Computed values

formula; symmetry; system; theory; remark; computed band gap [eV]; lab value
Sn4SSeTe2; R3m; on the lattice of Pb4SSeTe2; HSE03; -; 0.47; -
W2TiSiC4; P3m1; -; PBEsol+DMFT; -; 0.00; -
monoclinic BaBiO3; C2/m; +2% biaxial strain in the (001) plane, other dimensions held; HSE12s; -; 1.00; -
In5P3AsSb; Cm; -; GW (G0W0@HSE06); -; 0.78; -
NiCo5; P2/m; on the lattice of NiCu5; BEEF-vdW; -; 0.00; -
Cd2SiO4; I-42d; on the lattice of Zn2SiO4; revTPSS; -; 1.75; -
orthorhombic LaYO3; Pnma; -; HSE06; -; 6.30; -
GaAlO3; Cm; -; evGW0@PBEsol; -; 5.84; GaAlO3 (alloy, R-3c): band gap = 6.45 eV (film, XPS energy-loss onset)
NbW4Mo; Amm2; -; PBEsol; doubtful: it relaxed to a cell whose proportions differ from the given one's by over 8%; 0.00; -
HfSe3; P21/m; -; LDA; -; 0.20; optical gap = 1.02 eV (ZrSe3 type, diffuse reflectance spectroscopy)
Sr2AgGa3; P-6m2; -; HSE06; -; 0.00; -
In3AlNP3; Cm; -; HSE06; -; 0.18; -